compound, symmetry, case, method, remark, result, measured
MgZnSe2, -, "(11-20) film, about 8 Å thick, with O for the outermost Se", HSE06@PBE, -, CBM depth below vacuum 3.14 eV, -
t-hafnium dioxide, -, "(100) face, 9.0-Å-thick slab", PBE+rVV10L, -, CBM depth below vacuum 2.06 eV, HfO2 (phase not stated): electron affinity = 2.5 eV
PtNiSi2, Pmn21, "(100) surface, 3.5 Å film", PET-OMat-S (machine-learned potential), -, surface energy 1.43 J m-2, -
CA2, "C2/c, #15", -, PBE, -, volume 12.8 Å3/atom, volume = 12.32 Å³/atom (diffraction)
tungsten dioxide, "P6_3/mmc, #194", "sheet, 1 ML", rev-vdW-DF2, -, mean nearest-neighbour (NN) spacing 2.051 Å; thickness t measured between outermost atomic centres 2.478 Å; unit cell dimension a 2.830 Å, -
Ba5CdO6, "Pmmm, #47", -, SevenNet-l3i5 (machine-learned potential), -, highest Gamma-point phonon wavenumber of the calculated cell 396.5 1/cm, -
Cd2HgSTe2, Imm2, "(010) surface, 8.9 Å film", HSE06@PBE, -, theoretical smallest direct gap 1.437 eV, -
Si2GeSn, "R3m, #160", "magnesium atom occupying a tin lattice site (Mg_Sn), 1 of 7 replaced", PBE, -, substitution energy E_sub 0.44 eV, -
CdHgSTe, "R3m, #160", -, SevenNet-0 (machine-learned potential), -, volume 31.6 Å3/atom, -
antimony(III) sulfide, "Pnma, #62", "sheet, 2 monolayers", PBE0@PBE, -, valence band maximum below the vacuum level 6.04 eV, -
LiGaSSe, "Pmn2_1, #31", -, PBEsol, without LO-TO splitting, highest Γ-point phonon frequency 386 1/cm, -
NiAs-type nickel monosulfide, -, "gold atom occupying a nickel lattice site (Au_Ni), doped with 5.56% gold", PBEsol, -, unit cell dimension a 3.441 Å; unit cell dimension c 5.111 Å; avg. dopant–NN distance (8 neighbors) 2.541 Å; volumetric strain based on volume per atom 2.789 %, -
AgCuGa2O4, P-6m2, -, SCAN, doubtful: it includes the strain energy of another functional's geometry, heat of formation -1.49 eV per atom, -
HfTiTe4, "P-3m1, #164", "niobium atom occupying a hafnium lattice site (Nb_Hf), 1 of 4 replaced", r²SCAN+rVV10, -, substitution energy E_sub 1.48 eV, -
CoPtGe2, Pmn21, "(100) surface, 3.6 Å film", revPBE, -, mean density of states in a window of roughly ±0.2 eV centred on EF 0.966 states/eV per atom, -
Ga2Al3P3As2, "R3m, #160", "(11-20) face, 5.9-Å-thick slab", PBE, -, valence band maximum below the vacuum level 5.44 eV, -